r²SCAN predicts that rhombohedral Sb (biaxially strained by -2% in the (101̄0) plane) has a volume of 30.8 Å³ per atom. In experiments on unstrained Sb (R-3m), the volume is 30.21 Å³/atom (299 K, diffraction).
PET-OMAD-S (machine-learned potential) predicts that tetragonal Ge₂Si (space group I4₁/amd) (biaxially strained by +3% in the (001) plane) has a volume of 22.4 Å³ per atom.
PBEsol predicts that monoclinic SiO₂ (space group Cc) (under an applied pressure of 6 GPa) has a volume of 12.5 Å³ per atom. Measurements on SiO2 (Cc) at ambient pressure find a volume of 14.74 Å³/atom (diffraction).
GFN1-xTB (tight binding) gives tetragonal SnSi₃ (space group P4̄m2) (uniaxially strained by -0.8% along [100]) a volume of 24.0 Å³ per atom.